Pb5SnS3Te3 (space group P3m1), -2.4% uniaxial strain along [0001] | HSE06 | theoretical smallest direct gap 0.695 eV | energy relative to the unstrained cell 2.630 meV/atom | uniaxial stress, positive in tension -1.129 GPa
SrMg2Au2Pb2 (space group R-3m, no. 166) | r²SCAN | formation energy -0.47 eV per atom
6R-tantalum(IV) sulfide (space group R3m, no. 160), -4.5% biaxial strain in the (0001) plane | rev-vdW-DF2 | volume 17.6 Å³ per atom [experiment: unstrained TaS2 (Fmm2): volume = 35.06 Å³/atom (diffraction)]
MgY2O4 (space group Cmce, no. 64) | HSE06 | formation energy -3.36 eV per atom
RhAg2Cu3 (space group P3m1, no. 156) | r²SCAN | density 10.09 g/cm³ | mean distance to the nearest neighbour 2.607 Å | lattice constant a 2.710 Å | lattice constant c 13.18 Å | mean distance from the Rh site to its 12 nearest neighbours 2.721 Å
NiAu7 (space group I4/mmm) | EAM (force field) (remark: doubtful) | bulk modulus 169 GPa
Fe3GaC2 (space group P63/mmc, no. 194) | PBEsol | bulk modulus 215 GPa
Ta2PtSi2 (space group Immm, no. 71) | PBEsol (remark: without LO-TO splitting) | highest zone-center phonon frequency 528 cm⁻¹
W3Co3Pt2 (space group Pmm2, no. 25) | MACE-MPA-0 (machine-learned potential) | lowest optical phonon at the zone centre (negative if imaginary) 19.36 cm⁻¹
gold trichloride (space group P21/c, no. 14), -1% uniaxial strain along [100] | GW (G₀W₀@r2SCAN) | theoretical band gap 3.58 eV
BaSnCuSe3 (space group P21/m), +2% biaxial strain in the (010) plane | PBEsol | volume 26.8 Å³ per atom
CaAg2 (space group P6/mmm, no. 191) | PET-OMat-S (machine-learned potential) | shear modulus (Hill average) 15.16 GPa | Young's modulus (Hill average) 40.36 GPa | elastic constant C11 82.71 GPa | elastic constant C12 54.78 GPa | elastic constant C13 23.82 GPa | elastic constant C33 37.55 GPa
SrCaSnP2 (space group Cmc21) | PET-MAD-S 1.6 (machine-learned potential) (remark: without LO-TO splitting) | highest zone-center phonon frequency 281 cm⁻¹
Sr2TeI2 (space group R-3m, no. 166) | r2SCAN+D3(BJ) | volume 42.2 Å³ per atom
Mo3Si4C7 (space group R3m, no. 160) | r²SCAN | lattice constant a 3.104 Å | lattice constant c 57.21 Å | density 5.053 g/cm³ | mean distance to the nearest neighbour 1.916 Å | shortest distance from C to its first shell of neighbours 1.866 Å | longest distance from C to its first shell of neighbours 2.110 Å
CsScCdF6 (space group P312, no. 149) | r2SCANh | theoretical smallest direct gap 6.952 eV
Mg2Hg3S5 (space group I-4m2) | TASK | theoretical smallest direct gap 1.708 eV
NbCr3Al2C2 (space group P3m1, no. 156), -1% biaxial strain in the (0001) plane | PBEsol (remark: doubtful: the average over energy may be far from the value at the Fermi level itself, and can even change the other way) | density of states within about 0.2 eV of the Fermi level 0.699 states/eV per atom
Ag4Mg5Tl (space group P4/mmm, no. 123) | PBEsol | formation energy -0.21 eV per atom
carbon dioxide (space group P42/mnm, no. 136), at 3 GPa | optB88-vdW (remark: doubtful) | hole mass (harmonic mean over directions) 2.229 m_e
CCl2OS (space group P21/c, no. 14) | HSE06+D3(BJ) | formation energy -0.50 eV per atom
IrCoCu2Al6 (space group P3m1, no. 156) | r²SCAN | density of states within about 0.4 eV of the Fermi level 0.262 states/eV per atom
Y2MnPt3Si4 (space group P-4m2) | r2SCAN+rVV10 | volume 16.5 Å³ per atom
LiNdSe2 (space group R-3m, no. 166) | MS1 | hole mass (harmonic mean over directions) 0.776 m_e | largest spin moment on one atom 2.651 μB